Experimentally, PbBiO2Cl (Cmcm) has a volume of 19.49 Å³/atom (diffraction). perite PbBiO2Cl was studied in DFT (r2SCAN), where its volume equals 19.7 Å³ per atom.
When unstrained AgGaTe2 (I-42d) is measured, the volume is 29.51 Å³/atom (diffraction). Within optB88-vdW, silver gallium ditelluride (AgGaTe2) in #122 (uniaxial [110] strain of -2.25%) is found to have a volume of 32.0 Å³ per atom.
Within hybrid DFT (HSE06), Ba2CdIn2O6 in C2/m is found to have a volume of 17.8 Å³ per atom.
Within HSE12s, Cu2ZrAs2 in #164 is found to have a volume of 17.3 Å³ per atom.